formula, symmetry, method, result, experimental value
erbium silicide (ErSi), Cmcm, rVV10, a-axis lattice constant 4.248 angstrom; unit-cell edge length b 10.465 angstrom; unit cell dimension c 3.814 angstrom, "a = 4.19, b = 10.35, c = 3.78 Å (diffraction, on the paper's own axes)"
sodium osmium oxide (NaOsO3), Pnma, rev-vdW-DF2, a-axis lattice constant 5.392 angstrom; unit-cell edge length b 7.577 angstrom; unit cell dimension c 5.327 angstrom, "a = 5.338, b = 5.383, c = 7.582 Å (orthorhombic perovskite, single crystal, Pbnm setting, single-crystal XRD, on the paper's own axes)"
α-Cd3P2, -, optB86b-vdW, a-axis lattice constant 8.782 angstrom; unit cell dimension c 12.326 angstrom, "a = 8.746 Å (tetragonal, 300 K)"
green phase BaY2CuO5, -, r2SCAN+U, a-axis lattice constant 12.169 angstrom; unit-cell edge length b 5.665 angstrom; unit cell dimension c 7.154 angstrom, "a = 12.181, b = 5.658, c = 7.132 Å (diffraction, on the paper's own axes)"
CaC2-type LuC2, I4/mmm, rev-vdW-DF2, a-axis lattice constant 3.546 angstrom; unit cell dimension c 6.030 angstrom, "a = 3.563, c = 5.964 Å (CaC2 type, 297 K, neutron diffraction)"
PrFe4P12, Im-3, rVV10, a-axis lattice constant 7.909 angstrom, a = 7.815 Å (X-ray diffraction)
CdI2-type GeI2, -, optB86b-vdW, a-axis lattice constant 4.230 angstrom; unit cell dimension c 6.878 angstrom, a = 4.245 Å (CdI2 type)
Cu3Au-type ScPt3, -, r2SCAN0, a-axis lattice constant 3.956 angstrom, a = 3.954 Å (Cu3Au type)